Calculated properties

Within HSE06, the (010) surface of Tl2HgSe2 (space group Pbam) (5.7 Å film) is found to have a surface energy γ of 0.2 J/m². Cu substituting for Si in TaSi2 (space group P3212) (1 in 18) was studied in r²SCAN, where its D(E) averaged from about 0.4 eV below to about 0.4 eV above E_F equals 0.256 states/eV per atom. Vanadium at the P position (site 1 of 5) in beryllium diphosphide (BeP₂) (space group C2/c, No. 15) (1 of 16 replaced) was studied in PBEsol+SOC, where its net magnetic moment of the simulation cell (spin only) equals 4.001 μB, its maximum atom-resolved spin moment equals 2.691 μB and its max. abs. orbital moment on a single atom equals 0.025 μB. Within GGA-PBEsol, a neutral Sn vacancy (4-fold site) in La2Ir4Sn3Ge (space group P-4m2) (30-atom cell, from the pure elements) is found to have an energy of formation of 0.6 eV. Neutral V_As (site 6 of 8) in ordered Ga₀.₂₅Al₀.₇₅As (space group R3m, No. 160) (48 atoms per supercell, pure elements as reference) was studied in GGA-PBEsol, where its energy of formation equals 3.8 eV. The (001) surface of Cu2Al (space group Cmcm) (8.5 Å film) was studied in LDA, where its D(E) averaged from about 0.2 eV below to about 0.2 eV above E_F equals 0.376 states/eV per atom. Within optPBE-vdW, titanium disulfide (TiS₂) (space group P6₃mc, No. 186) is found to have an average volume per atom of 20 Å3/atom. In experiments on TiS2 (C2/m), the volume is 39.12 Å³/atom (diffraction). Nb₂CSi (space group P6₃/mmc, No. 194) was studied in HSE06 (remark: doubtful: it includes the strain energy of another functional's geometry), where its ΔH_f equals -0.7 eV atom⁻¹.